| formula | symmetry | case | theory | result | measured |
|---|---|---|---|---|---|
| trigonal Mo₂SeTe₃ | P3m1 | - | rVV10 | lattice parameter a 3.537 Å; c-axis lattice parameter 13.95 Å | - |
| trigonal TaMoS₃Se | P3m1 | As dopant on a S site (site 2 of 3), 8.33% As doping | r2SCAN+D3(BJ) | lattice parameter a 3.301 Å; c-axis lattice parameter 12.29 Å; mean dopant-site bond length (CN = 3) 2.518 Å; ΔV/V (per-atom volumes) 0.308 % | - |
| orthorhombic zirconium ruthenium phosphide | Pnma | - | DFT-r2SCAN | lattice parameter a 6.450 Å; lattice constant b 3.881 Å; c-axis lattice parameter 7.317 Å | a = 6.401, b = 3.868, c = 7.32 Å (on the paper's own axes) |
| orthorhombic platinum silicide | - | - | DFT-PBE | lattice parameter a 5.657 Å; lattice constant b 3.636 Å; c-axis lattice parameter 5.978 Å; ρ 12.06 g/cc; avg. NN distance rNN 2.437 Å; min. internuclear distance 2.437 Å | a = 5.595, b = 3.603, c = 5.932 Å (diffraction, on the paper's own axes), density = 12.394 g/cm³ (MnP type, X-ray density) |
| carbon | - | N substitutional in a sheet, 1 of 32 replaced | DFT-r2SCAN | lattice parameter a 2.453 Å; thickness between the outermost atoms 0.000 Å; mean dopant-site bond length (CN = 3) 1.409 Å; relative variation of the area per atom -0.392 % | - |
| hexagonal TiMoN₂ | P-6m2 | C dopant on a N site, +0.8% equibiaxial strain parallel to (0001), C doping level 12.5% | DFT-PBE | lattice parameter a 2.889 Å; c-axis lattice parameter 5.581 Å; mean dopant-site bond length (CN = 6) 2.173 Å; ΔV/V (per-atom volumes) 0.241 % | - |
| orthorhombic antimony selenide | - | I dopant on a Se site (3-fold site), 1 of 24 replaced | r2SCAN+D3(BJ) | lattice parameter a 12.03 Å; lattice constant b 4.049 Å; c-axis lattice parameter 11.62 Å; mean dopant-site bond length (CN = 3) 3.161 Å; ΔV/V (per-atom volumes) 2.118 % | - |
| tetragonal Ti₂CN | P4/mmm | - | DFT-PBE | lattice parameter a 3.033 Å; c-axis lattice parameter 4.288 Å | - |
| monoclinic Hf₂Ti₃NbN₆ | C2/m | C dopant on a N site (next to 3 Hf and 3 Ti), 16.7% C doping | DFT-r2SCAN | lattice parameter a 16.13 Å; lattice constant b 3.105 Å; c-axis lattice parameter 5.377 Å; mean dopant-site bond length (CN = 6) 2.195 Å; ΔV/V (per-atom volumes) 1.080 % | - |
| orthorhombic BaSnHf₂O₆ | Pmm2 | - | DFT-r2SCAN | lattice parameter a 4.144 Å; lattice constant b 8.285 Å; c-axis lattice parameter 4.165 Å | - |
| trigonal CdZn₂O₃ | P3m1 | Ga dopant on a Cd site, 1 of 4 replaced | DFT-PBE | lattice parameter a 3.356 Å; c-axis lattice parameter 8.266 Å; mean dopant-site bond length (CN = 4) 1.897 Å; ΔV/V (per-atom volumes) -2.190 % | - |
| rhombohedral ZrTaC₂ | R-3m | - | DFT-r2SCAN | lattice parameter a 3.232 Å; c-axis lattice parameter 15.93 Å | - |
| monoclinic Nb₆C₅ | - | B dopant on a C site (site 1 of 3), 20% B doping | DFT (LDA) | lattice parameter a 5.436 Å; lattice constant b 9.436 Å; c-axis lattice parameter 5.439 Å; mean dopant-site bond length (CN = 6) 2.236 Å; ΔV/V (per-atom volumes) 1.415 % | - |
| orthorhombic Al₂AsSb | Pmn2₁ | P dopant on an As site, 1 of 8 replaced | DFT-PBEsol | lattice parameter a 4.177 Å; lattice constant b 8.372 Å; c-axis lattice parameter 5.891 Å; mean dopant-site bond length (CN = 4) 2.410 Å; ΔV/V (per-atom volumes) -0.729 % | - |
| fluorite-type lutetium dihydride | Fm-3m | Y dopant on a Lu site, 1 of 8 replaced | DFT-r2SCAN | lattice parameter a 5.019 Å; mean dopant-site bond length (CN = 8) 2.221 Å; ΔV/V (per-atom volumes) 1.608 % | - |
| trigonal HfSSe | P3m1 | with +1.5% equibiaxial strain applied parallel to (0001) | PBE+D3(BJ) | lattice parameter a 3.715 Å; c-axis lattice parameter 5.901 Å | - |
| rhombohedral boron subphosphide | R-3m | - | DFT-r2SCAN | lattice parameter a 5.976 Å; c-axis lattice parameter 11.83 Å | a = 5.99, c = 11.84 Å (rhombohedral) |
| zinc-blende GaSb | F-43m | Hg substituting for Ga, 1 in 16 | DFT-r2SCAN | lattice parameter a 6.147 Å; mean dopant-site bond length (CN = 4) 2.753 Å; ΔV/V (per-atom volumes) 0.862 % | - |
| monoclinic Ti₆C₅N | C2/m | As dopant on a C site (site 1 of 3), 1 of 15 replaced | DFT (LDA) | lattice parameter a 5.272 Å; lattice constant b 9.106 Å; c-axis lattice parameter 5.262 Å; mean dopant-site bond length (CN = 6) 2.319 Å; ΔV/V (per-atom volumes) 3.634 % | - |
| Sc2InN3 | P21/m | - | DFT-PBEsol | lattice parameter a 5.518 Å; lattice constant b 3.216 Å; c-axis lattice parameter 7.842 Å; ρ 5.890 g/cc; avg. NN distance rNN 2.222 Å; cell angle beta (conventional cell) 90.50 degrees | - |
| VNbC2 | P-6m2 | - | DFT-PBEsol | lattice parameter a 2.933 Å; c-axis lattice parameter 5.487 Å | - |
| Pd | Fm-3m | - | DFT-r2SCAN | lattice parameter a 3.911 Å | a = 3.89 Å (cubic) |
| trigonal In₃Ga₂AlP₆ | P3m1 | Ge dopant on a P site (site 3 of 6), 5.56% Ge doping | DFT-PBEsol | lattice parameter a 3.998 Å; c-axis lattice parameter 19.81 Å; mean dopant-site bond length (CN = 4) 2.556 Å; ΔV/V (per-atom volumes) 0.488 % | - |
| MoAs2 | C2/m | - | DFT-PBEsol | lattice parameter a 9.050 Å; lattice constant b 3.281 Å; c-axis lattice parameter 7.683 Å; cell angle beta (conventional cell) 119.1 degrees | a = 9.062, b = 3.296, c = 7.715 Å (monoclinic OsGe2-type, C12/m1 setting, powder XRD, on the paper's own axes) |
| monoclinic NaLiV₂O₆ | C2/c | - | DFT-PBEsol | lattice parameter a 10.02 Å; lattice constant b 10.06 Å; c-axis lattice parameter 5.774 Å; ρ 2.802 g/cc; avg. NN distance rNN 1.779 Å; cell angle beta (conventional cell) 111.9 degrees | a = 10.184, b = 9.067, c = 5.832 Å (X-ray diffraction, on the paper's own axes) |
| Rh2O3 | R-3c | - | DFT-PBE | lattice parameter a 5.184 Å; c-axis lattice parameter 14.04 Å; ρ 7.737 g/cc; avg. NN distance rNN 2.053 Å; min. internuclear distance 2.053 Å | a = 5.11, c = 13.83 Å (D5_1 type (corundum)), density = 8.2 g/cm³ (hexagonal, 298 K) |
| AgInTe2 | I-42d | - | DFT-PBEsol | lattice parameter a 6.430 Å; c-axis lattice parameter 12.77 Å; ρ 6.012 g/cc; avg. NN distance rNN 2.762 Å; avg. distance from In to its 4 NNs 2.811 Å | a = 6.42, c = 12.59 Å (chalcopyrite, 298 K), density = 6.08 g/cm³ (chalcopyrite) |
| half-Heusler TiCoAs | F-43m | - | DFT-PBEsol | lattice parameter a 5.542 Å | - |
| HfTa2C3 | P-3m1 | - | DFT-PBEsol | lattice parameter a 3.172 Å; c-axis lattice parameter 15.60 Å | - |
| trigonal Ga₂Al₄PAs₅ | P3m1 | Ge dopant on an As site (site 5 of 5), 1 of 15 replaced | DFT (LDA) | lattice parameter a 3.938 Å; c-axis lattice parameter 19.55 Å; mean dopant-site bond length (CN = 4) 2.411 Å; ΔV/V (per-atom volumes) 0.142 % | - |
| trigonal InGaSe₂ | P-3m1 | Fe dopant on a Ga site, -1.2% equibiaxial strain parallel to (0001), Fe doping level 12.5% | PBE+D3(BJ) | lattice parameter a 3.847 Å; c-axis lattice parameter 16.32 Å; mean dopant-site bond length (CN = 4) 2.434 Å; ΔV/V (per-atom volumes) -0.993 % | - |
| TaN | - | (11-20) film, about 9 Å thick | DFT-PBEsol | lattice parameter a 2.871 Å; lattice constant b 5.064 Å; avg. NN distance rNN 2.144 Å; thickness between the outermost atoms 7.146 Å | - |